PBE gives ordered Sn0.5Ge0.5 (F-43m) a mean atomic volume of 30.0 Å^3/atom. SevenNet-0 (machine-learned potential) predicts that trigonal Te (P3221) (remark: doubtful: it relaxed to a cell whose proportions differ from the given one's by over 8%) has a mean atomic volume of 32.7 Å^3/atom. In the lab, Te (P3221) shows a volume of 33.94 Å³/atom (diffraction). PBE gives Hf5TaC4 (P3m1) a mean atomic volume of 15.0 Å^3/atom. LDA predicts that ordered Ge0.5Si0.5O2 (Cmmm) has a mean atomic volume of 8.5 Å^3/atom. PBE gives Cu3CSe (Amm2) a mean atomic volume of 13.0 Å^3/atom. PET-OMat-S (machine-learned potential) gives orthorhombic platinum monosilicide a mean atomic volume of 15.3 Å^3/atom. Measurements on PtSi (Pnma) find a volume of 14.95 Å³/atom (diffraction). MACE-MPA-0 (machine-learned potential) gives Ba3TaTi2O9 (P4/mmm) (-1% biaxial strain in the (001) plane) a mean atomic volume of 13.5 Å^3/atom. PBEsol gives CdIn (Pmmn) (-3% equibiaxial strain in (001)) a mean atomic volume of 23.0 Å^3/atom. MACE-MPA-0 (machine-learned potential) predicts that Co3PdGeSi3 (R3) has a mean atomic volume of 11.9 Å^3/atom. PBE gives Ga2Al5P2As5 (R3m) a mean atomic volume of 22.8 Å^3/atom. LDA gives TaW2Mo2 (I4/mmm) a mean atomic volume of 15.6 Å^3/atom. PBEsol gives NiCdIn8 (C222) a mean atomic volume of 23.8 Å^3/atom. PBE+U predicts that Rb2TlCr3F12 (R-3m) has a mean atomic volume of 17.2 Å^3/atom. SevenNet-0 (machine-learned potential) predicts that Sc2InAlO6 (R3) (-2% equibiaxial strain in (0001)) has a mean atomic volume of 11.1 Å^3/atom. PBEsol predicts that Sc5InAlN7 (Cm) (-2.4% equibiaxial strain in (001)) has a mean atomic volume of 10.6 Å^3/atom. PET-MAD-S 1.6 (machine-learned potential) predicts that Hf2Mo2C3 (R3m) has a mean atomic volume of 12.5 Å^3/atom. CHGNet 0.3.0 (machine-learned potential) predicts that CeB3C3 (R3m) (-1.5% equibiaxial strain in (0001)) (remark: doubtful: it relaxed to a cell whose proportions differ from the given one's by over 8%) has a mean atomic volume of 9.4 Å^3/atom. PBE gives ordered In0.25Ga0.75P (R3m) a mean atomic volume of 22.2 Å^3/atom. AM05 gives ZrWC2 (R-3m) a mean atomic volume of 11.2 Å^3/atom. LDA gives InCuS (Cmme) a mean atomic volume of 24.9 Å^3/atom. Stillinger-Weber (force field) gives Zn7S5Se2 (I-4m2) a mean atomic volume of 20.7 Å^3/atom. PET-MAD-S 1.6 (machine-learned potential) predicts that Ba2ZrSi2O8 (P4bm) (+3% equibiaxial strain in (001)) has a mean atomic volume of 15.6 Å^3/atom. MACE-MPA-0 (machine-learned potential) gives FeCoPt2B4 (Pm) (+0.8% equibiaxial strain in (100)) (remark: doubtful: it relaxed to a cell whose proportions differ from the given one's by over 8%) a mean atomic volume of 9.9 Å^3/atom. rigid-ion Morse (force field) gives lithium orthogermanate (P-1) (-2% equibiaxial strain in (001)) a mean atomic volume of 10.0 Å^3/atom. Experimentally, unstrained Li4GeO4 (Cmcm) has a volume of 9.60 Å³/atom (diffraction). PET-MAD-S 1.6 (machine-learned potential) predicts that InGaB2N4 (I-4) (10 GPa) has a mean atomic volume of 8.6 Å^3/atom. PBE gives Sr4Bi3 (I-43d) a mean atomic volume of 38.0 Å^3/atom. In experiments on it, the volume is 36.81 Å³/atom (diffraction). PBE gives Pd3PtGe2Si2 (Pm) ([100] axis strained uniaxially by +1%) a mean atomic volume of 16.0 Å^3/atom. LDA gives YCuCoP2 (I-4m2) ([001] axis strained uniaxially by -1.5%) a mean atomic volume of 13.5 Å^3/atom. MACE-MPA-0 (machine-learned potential) gives MgCd2Te3 (P3m1) ([11-20] axis strained uniaxially by +1.2%) a mean atomic volume of 36.2 Å^3/atom. r2SCAN gives luzonite Ga0.75Al0.25As (P-43m) (6 GPa) a mean atomic volume of 21.2 Å^3/atom. PBEsol predicts that Cd2SSe (P3m1) has a mean atomic volume of 26.5 Å^3/atom. PBEsol predicts that PdNiGe2 (Pmn2_1) (+1.2% equibiaxial strain in (001)) has a mean atomic volume of 15.2 Å^3/atom.